{"formula": "Nd2Zr2O7", "sg": "Fd-3m, cubic", "observed": "Debye temperature = 514 K (pyrochlore, powder, calorimetric, heat capacity)", "xc": "r²SCAN0", "Debye temperature [K]": 548}
{"formula": "B1 CrN", "observed": "CrN (Fm-3m): highest zone-centre phonon = 403 cm⁻¹ (film, 300 K, far-infrared ellipsometry)", "xc": "PBE0", "remark": "without LO-TO splitting", "top optical phonon [cm-1]": 417}